First-principles data

- Fe8Co7Ni in P4/mmm: MEAM (force field) bulk modulus B 210 GPa
- monoclinic AgAl5 in C2/m, #12: MACE-MPA-0 (machine-learned potential) bulk modulus B 82 GPa
- orthorhombic PtAgCuAl in Pmmm, #47: PET-MAD-S 1.6 (machine-learned potential) bulk modulus B 144 GPa
- monoclinic ordered PbS0.25Se0.25Te0.5 in C2/m, #12: MACE-MPA-0 (machine-learned potential) bulk modulus B 41 GPa
- trigonal ordered ZrS0.5Se1.5 in P3m1, #156: PBE+D3(BJ) bulk modulus B 38 GPa
- tetragonal Ca3Fe2O6 in I4/mmm, #139: PET-OMat-S (machine-learned potential) bulk modulus B 118 GPa
- Li3Sb in Fm-3m, on the lattice of Li3Bi: DFT-LDA bulk modulus B 27 GPa
- WN in P63/mmc: GGA-PBE bulk modulus B 384 GPa [experiment: WN (P-6m2): bulk modulus = 383 GPa]